{"formula": "Cd2HgSSe2", "sg": "P1", "xc": "r2SCAN+rVV10", "remark": "doubtful: it includes the strain energy of another functional's geometry", "formation energy per atom [eV atom⁻¹]": -0.6}
{"formula": "tetragonal Ni3ZnAl2", "sg": "P4/mmm, no. 123", "xc": "HISS", "incompressibility [GPa]": 170}
{"formula": "tetragonal Cs2TeCl4I2", "sg": "I4/mmm, no. 139", "case": "at 4.5 GPa", "xc": "LDA (VWN)", "calculated min. direct gap [eV]": 1.662}
{"formula": "ZrCoZn", "sg": "Imma", "xc": "r²SCAN", "remark": "without LO-TO splitting", "top zone-centre optical mode [cm⁻¹]": 318}
{"formula": "AgAlSeTe", "sg": "Cc", "xc": "rev-vdW-DF2", "formation energy per atom [eV atom⁻¹]": -0.5}
{"formula": "tetragonal MgZn2O3", "sg": "I-4m2, no. 119", "case": "at 6 GPa", "xc": "HSE06", "calculated band gap [eV]": 3.2, "experiment": "MgZn2O3 (alloy, P63mc): band gap = 3.99 eV (film, optical transmission)"}
{"formula": "orthorhombic Zr2CdN", "sg": "Cmcm, no. 63", "xc": "HSE06", "minimum optical phonon frequency ω_min at the Γ point (imaginary modes negative) [cm⁻¹]": 61.09}
{"formula": "B19 TiPt", "case": "ε_biax = +2% in the (001) plane, all other strains zero", "xc": "MACE-MPA-0 (machine-learned potential)", "minimum optical phonon frequency ω_min at the Γ point (imaginary modes negative) [cm⁻¹]": 58.71}